Calculated properties

formula & symmetry & case & measured & functional & remark & calculated band gap Eg [eV] \\
\hline
Co3NiSi8 & C2/m, No. 12 & (100)-plane biaxial strain: +3%, cell clamped out of plane & - & GGA-PBEsol & - & 0.00 \\
SiGe & Cm & - & Si0.5Ge0.5 (alloy, amorphous): optical gap = 1.43 eV (film, hydrogenated a-Si,Ge:H, about 50 at.% Ge, magnetron sputtered, Tauc plot) & GGA-PBEsol & - & 0.41 \\
Mo3O12W & - & ultrathin sheet, strained +1% along both in-plane axes & - & DFT-LDA & - & 1.65 \\
α-Si2Th & - & - & band gap = 0 eV (a metal, no gap) & GGA-PBEsol & - & 0.00 \\
cubic double perovskite GaO6SbSr2 & - & - & GaO6SbSr2 (I4/m): band gap = 3.52 eV (powder, 295 K, diffuse reflectance) & rSCAN & - & 1.76 \\
HfO8Ti3 & Cmmm, No. 65 & (001) biaxial strain, ε = -1% & - & DFT-LDA & - & 1.94 \\
SSeZn2 & P3m1, No. 156 & - & - & HSE06 hybrid DFT & - & 2.74 \\
K6S4Zn & P6_3mc, No. 186 & uniaxial [11-20] strain of +0.75% & - & HSE06@PBE & - & 3.03 \\
Al3N8Ta3 & P-6, No. 174 & at 10 GPa & - & HSE06@PBE & - & 2.04 \\
H2NNa & I-4, No. 82 & - & - & HSE06 hybrid DFT & - & 3.44 \\
Sn2SSe & R-3m & - & - & PBE0@PBE & doubtful: the step to a band edge, which was taken from another method's bands, may not hold here & 0.00 \\
O5TaV & Pmn2_1, No. 31 & (010) biaxial strain, ε = +1.6% & - & WC & - & 1.53 \\
Ge2SbTe5Y & P3m1, No. 156 & (0001) biaxial strain, ε = -0.75% & - & HSE06@PBE & - & 0.77 \\
FeNaO2 & C2/m, No. 12 & - & - & BLYP & doubtful: the gap is so narrow that the bands may be crossed or inverted & 0.02 \\
NbP2Ta & Imm2, No. 44 & (001) biaxial strain, ε = -0.8% & - & revPBE & - & 0.00 \\
beta-quartz GeO2 & - & at 6 GPa & GeO2 (rutile, P42/mnm) at ambient pressure: band gap = 4.68 eV (10 K, optical absorption) & DFT-LDA & - & 3.83 \\
3R-MoSSe & R3m & at 3 GPa & MoSSe (Janus 1H monolayer, P3m1): optical gap = 1.75 eV (monolayer, 77 K, photoluminescence) & GFN1-xTB (tight binding) & doubtful: it relaxed to a cell whose proportions differ from the given one's by over 8% & 1.15 \\
AlSe4Ta & P-6m2, No. 187 & - & - & r2SCAN+rVV10 & - & 0.00 \\
AlBGa2Sb4 & Pm, No. 6 & - & - & GGA-PBE & - & 0.00 \\
LaH2F & P6/mmm & -2% uniaxial strain along [11-20] & - & HSE06@PBE & - & 3.14 \\
F6InNa2Sc & Fm-3m, No. 225 & - & - & r2SCAN meta-GGA & - & 2.65 \\
O3SrTi & Pm-3m, No. 221 & at 20 GPa & O3SrTi (Pm-3m) at ambient pressure: band gap = 3.2 eV (298 K) & DFT-LDA & - & 2.01 \\
CuNaSe & P4/nmm, No. 129 & (110) biaxial strain, ε = +2.4% & - & PW91 & - & 0.00 \\
AlFe3 & Fm-3m, No. 225 & at 5 GPa & AlFe3 (Fm-3m) at ambient pressure: band gap = 0 eV (metallic, no gap) & GGA-PBEsol & - & 0.00 \\
WMo2ReS8 & P3m1 & +1.2% biaxial strain in the (0001) plane & - & PBE+D3(BJ) & - & 0.00 \\
MoS8Sn2Ta & Pmm2, No. 25 & (010)-plane biaxial strain: +1%, cell clamped out of plane & - & r2SCAN meta-GGA & - & 0.00 \\
AsNa3S3 & R3c, No. 161 & - & - & vdW-DF-cx & - & 2.07 \\
C8Si7Sn & P3m1, No. 156 & (0001) biaxial strain, ε = -1.6% & - & GLLB-SC & - & 1.46 \\
Ge2As2Te5 & P-3m1 & +1.6% biaxial strain in the (0001) plane & - & rSCAN & - & 0.27 \\
Lu2Sc2Si3 & P-6m2, No. 187 & at 4 GPa & - & GGA-PBEsol & - & 0.00 \\
ZrTi3N4 & Pm-3m & +2% uniaxial strain along [001], other dimensions held & - & LDA (VWN) & - & 0.00 \\
AlGaO3 & Pmn2_1, No. 31 & (001) biaxial strain, ε = -0.5% & AlGaO3 (alloy, R-3c): band gap = 6.45 eV (film, XPS energy-loss onset) & HSE06@PBE & - & 4.34 \\